Calculated properties

ZrNi3Ge4 (Pm); DFT (PBEsol); volume: 14.6 Å³/atom
Fe2Pt5Ni3 (C2/m), +1% uniaxial strain along [010]; DFT (PBEsol); volume: 13.1 Å³/atom
tantalum(IV) carbide (P6_3/mmc), wurtzite-type initial configuration; DFT-LDA; volume: 12.6 Å³/atom [experimental value: TaC (Fm-3m): volume = 11.04 Å³/atom (diffraction)]
ZrV2Se6 (P-31m); rev-vdW-DF2; volume: 21.5 Å³/atom
Zr6GeP2 (P-62m); SevenNet-0 (machine-learned potential); volume: 19.4 Å³/atom
zirconium disulphide (P6_3mc), under biaxial strain of +1% in the (0001) plane; r2SCAN+D3(BJ); volume: 23.3 Å³/atom
C26H18Se2 (P-1), under 4 GPa; r2SCAN+D3(BJ); volume: 8.7 Å³/atom [experimental value: C26H18Se2 (P-1) at ambient pressure: volume = 11.06 Å³/atom (292 K, diffraction)]
V5Ru (P4/mmm); SevenNet-0 (machine-learned potential); volume: 13.5 Å³/atom
ScPt2Ga (Cmcm); HSE03; volume: 16.6 Å³/atom
C4O2Se4 (P2_1/c), under 6 GPa; r2SCAN+D3(BJ)-ATM; volume: 15.1 Å³/atom
RbSeO2F (P21/m); r2SCAN meta-GGA; volume: 20.1 Å³/atom
CoNi4Ru2Al4 (P3m1); MACE-MPA-0 (machine-learned potential); volume: 13.0 Å³/atom
C4H9PO4Se (Pc); r2SCAN+D3(BJ); volume: 11.0 Å³/atom
Te2Se (P6_3mc); rev-vdW-DF2; volume: 30.0 Å³/atom
YPdAu4 (R3m); r2SCAN meta-GGA; volume: 18.9 Å³/atom
Nb2CN (P-3m1); DFT-LDA; volume: 10.6 Å³/atom